Computed values

Within r2SCAN, GaBP<sub>2</sub> (space group P-4m2) is found to have an E<sub>form</sub> of -0.3 eV/atom.
GaAl<sub>2</sub>P<sub>3</sub> (space group C222<sub>1</sub>) was studied in PET-OMAD-S (machine-learned potential), where its B<sub>0</sub> equals 81 GPa.
Within r²SCAN+D3(BJ), Sn<sub>2</sub>HfS<sub>2</sub>Se<sub>4</sub> (space group P3m1) (remark: without LO-TO splitting) is found to have a top zone-centre optical mode of 326 cm^-1.
Within r2SCAN, Ga2Al4P3As3 (space group P3m1) is found to have an E<sub>form</sub> of -0.6 eV/atom.
Within MACE-MPA-0 (machine-learned potential), Ag<sub>2</sub>SnH<sub>6</sub> (space group P-3m1) (remark: without LO-TO splitting) is found to have a top zone-centre optical mode of 1648 cm^-1.
Within BEEF-vdW, TlHfS2Cl (space group P21/m) is found to have a volume per atom of 28 Å³ per atom.
Hf4GaAlN2 (space group P-6m2) was studied in OFR2, where its volume per atom equals 15 Å³ per atom.
Sc2TiO5 (space group Cmcm) was studied in r2SCAN, where its lowest zone-centre optic mode frequency (negative when imaginary) equals 102.7 cm^-1, its isotropic average of the lattice thermal conductivity tensor at room temperature equals 9.063 W/m-K and its Tr(κ<sub>L</sub>)/3 at room temperature with zero isotopic mass variance equals 9.076 W/m-K.
Within r2SCAN, KBa<sub>2</sub>SbO (space group P4/mmm) (remark: without LO-TO splitting) is found to have a top zone-centre optical mode of 288 cm^-1.
Within MACE-MPA-0 (machine-learned potential), InScB<sub>2</sub>N<sub>4</sub> (space group I-42m) is found to have a volume per atom of 10 Å³ per atom.
Na<sub>2</sub>K<sub>3</sub>Br<sub>5</sub> (space group C2/m) was studied in r2SCAN (remark: without LO-TO splitting), where its top zone-centre optical mode equals 154 cm^-1.
Within PET-MAD-S 1.6+D3(BJ) (machine-learned potential), InAl4N5 (space group R-3m) is found to have a lowest zone-centre optic mode frequency (negative when imaginary) of 122.6 cm^-1, an isotropic average of the lattice thermal conductivity tensor at room temperature of 14.78 W/m-K, a κ<sub>lat</sub> ⊥ c at room temperature of 16.48 W/m-K, a κ<sub>ph</sub> ∥ c at room temperature of 11.38 W/m-K and a Tr(κ<sub>L</sub>)/3 at room temperature with zero isotopic mass variance of 14.79 W/m-K.
Within optPBE-vdW, MgScCu (space group I4mm) is found to have a B<sub>0</sub> of 59 GPa.
Within r2SCAN, In5P3As2 (space group I-4m2) is found to have a direction-averaged hole mass m<sub>h</sub> (harmonic mean) of 0.118 mₑ, a shear modulus (VRH average) of 32.17 GPa, an E<sub>VRH</sub> of 82.63 GPa, an elastic modulus C<sub>11</sub> of 114.3 GPa and an elastic modulus C<sub>12</sub> of 27.62 GPa.
ScLiS<sub>2</sub> (space group R3m) was studied in HSE06, where its calculated minimum direct band gap equals 3.617 eV.
Within r2SCAN, IrRuGe4 (space group P4/mmm) (remark: without LO-TO splitting) is found to have a top zone-centre optical mode of 188 cm^-1.
Within PET-OMat-S (machine-learned potential), YAg2Si2 (space group I4/mmm) is found to have a lowest zone-centre optic mode frequency (negative when imaginary) of 86.26 cm^-1.
K<sub>4</sub>IBrCl<sub>2</sub>F<sub>4</sub> (space group Amm2) ((001) in-plane biaxial strain of -3%) was studied in r2SCAN, where its elastic strain energy equals 4.260 meV atom⁻¹ and its average in-plane stress (tensile positive) equals -0.913 GPa.
Within PET-OMat-S (machine-learned potential), Ta2WV2C5 (space group P3m1) is found to have a lowest zone-centre optic mode frequency (negative when imaginary) of 67.47 cm^-1.
Eu<sub>2</sub>Ag<sub>2</sub>Al (space group Immm) was studied in SevenNet-0 (machine-learned potential) (remark: without LO-TO splitting), where its top zone-centre optical mode equals 187 cm^-1.
Be2SeTe (space group I-42d) (+0.75% biaxial strain in the (100) plane) was studied in OFR2, where its volume per atom equals 20 Å³ per atom.
When MgZn3O4 (alloy, P63mc) is measured, the band gap is 3.83 eV (film, optical absorption). MgZn<sub>3</sub>O<sub>4</sub> (space group P-4m2) ((001) in-plane biaxial strain of +3%) was studied in vdW-DF2, where its calculated E<sub>g</sub> equals 1.1 eV.
Mo4Cu (space group P-1) was studied in PBEsol, where its volume per atom equals 15 Å³ per atom.
InC<sub>3</sub>O<sub>6</sub>H<sub>3</sub> (space group R3m) was studied in PBEsol, where its lowest zone-centre optic mode frequency (negative when imaginary) equals 64.90 cm^-1, its mean clamped-ion dielectric constant equals 3.559, its isotropically averaged refractive index n(λ → ∞) equals 1.887 and its linear birefringence (e-ray index minus o-ray index) equals -0.024.
MgAl<sub>2</sub>GeN<sub>4</sub> (space group I-42m) was studied in MN15, where its calculated minimum direct band gap equals 6.152 eV.
Experiment gives unstrained Li2PbGeS4 (tetragonal, I-42m) a band gap of 2.41 eV. Li2PbGeS4 (space group I-42m) (+2.4% uniaxial strain along [001], other dimensions held) was studied in DD-r²SCANH, where its calculated E<sub>g</sub> equals 3.4 eV.
Within r2SCAN, CsNaLiTaS<sub>4</sub> (space group I-4) (4 GPa) is found to have a volume per atom of 25 Å³ per atom.
beta-GaSe (space group P63/mmc) (+1.5% uniaxial strain along [1-100], other dimensions held) was studied in r²SCAN+D3(BJ), where its lowest zone-centre optic mode frequency (negative when imaginary) equals 16.91 cm^-1.
monoclinic InCsI₂ (space group C2/c, monoclinic) was studied in LDA (remark: doubtful: it relaxed to a cell whose proportions differ from the given one's by over 8%), where its volume per atom equals 43 Å³ per atom.
AlPO<sub>4</sub> (aluminum phosphate) (space group P2/c) was studied in DD-RSH-CAM+SOC, where its calculated minimum direct band gap equals 9.470 eV.
In experiments on unstrained GeO2 (amorphous), the refractive index is 1.62. GeO2 (space group Ima2) (+2% uniaxial strain along [100]) was studied in HSE06+BSE, where its lowest direct exciton binding energy equals 1.371 eV, its lowest optically allowed excitonic transition energy equals 4.540 eV and its n(589 nm) with excitonic effects equals 1.633.
Within PBEsol, GaAlAsSb (space group Pmm2) (at 4.5 GPa) (remark: without LO-TO splitting) is found to have a top zone-centre optical mode of 367 cm^-1.